Calculated properties

Ga2GeS5 [Cm]; DFT-r2SCAN; magnetization M 0.00 μ_B/atom
BaMnGe [#129]; DFT-r2SCAN; largest site-resolved magnetic moment 4.09 μ_B; magnetization 0.00 T; Fermi-level spin polarization magnitude 0.0 %; energy gain of the FM state over the most stable alternative spin configuration -233 meV per magnetic atom [experimental value: ordered moment 3.7 μB (powder, for Mn, neutron diffraction)]
K2LiAlH6 [#225]; DFT-r2SCAN; theoretical min. direct gap 3.57 eV
CsGeI3 [#221], temperature: 300; PET-OMAD, anharmonic (SCPH), static frequency at 300 K (on a structure that the potential relaxed and DFT didn't); static frequency of the lowest-lying zone-centre optic mode at 300 K by SCPH with a machine-learning interatomic potential -8 1/cm
LiAcMo3O8 [#156]; r2SCAN+U; magnetization M 0.00 μ_B/atom
CsInTe2 [#119]; DFT-r2SCAN; ΔH_f -0.89 eV per atom
BaPaO2N [#127]; DFT-r2SCAN; average volume per atom 17.1 A^3/atom
CsLuO2 [R3]; DFT-r2SCAN; magnetization M 0.00 μ_B/atom